Computed values

When Cu₂CsI₃ [Cmcm] (+1.5% biaxial strain parallel to (010)) is calculated with r²SCAN, the volume is 36.9 Å³/atom. As measured, unstrained Cu2CsI3 (Cmcm) has a volume of 34.94 Å³/atom (diffraction).
We ran PET-OMat-S (machine-learned potential) on Zn₂EuGe₂ [P4/nmm] (+3% biaxial strain parallel to (110)) and found that its energy relative to the unstrained cell is 12.06 meV/atom and its mean in-plane stress, positive in tension is 3.079 GPa.
We ran r2SCAN+D3(BJ) on SnGeS₂Se₂ [Pm] and found that its shear modulus (Hill average) is 22.16 GPa, its Young's modulus (Hill average) is 55.24 GPa and its Poisson's ratio (Hill average) is 0.246.
We ran LDA on HfZrNbSe6 [P3m1] and found that its density of states within about 0.2 eV of the Fermi level is 0.343 states/eV per atom.